Calculated properties

Compound, Symmetry, System, Theory, Average volume per atom [Å³/atom], experiment
Sr2SI2, P-3m1, -, PBEsol+D3(BJ), 34.2, -
SiGe3, #156, -, SCAN, 22.1, -
strontium lead oxide (Sr2PbO4), #139, -, SevenNet-0 (machine-learned potential), 16.8, Sr2PbO4 (Pbam): volume = 15.47 Å³/atom (diffraction)
Y3Au4As4, Immm, -, r²SCAN, 21.6, -
Al2Cd2Se3Te2, #164, +3% (0001) biaxial strain, r2SCAN+D3(BJ), 28.2, -
sodium copper chloride (Na4CuCl5), #160, -, GGA-PBEsol, 26.4, -
Ti4GeC2P, #187, -, GGA-PBEsol, 12.7, -
SrAg2S2, I41/amd, +0.75% uniaxial strain along [100], SevenNet-0 (machine-learned potential), 24.7, -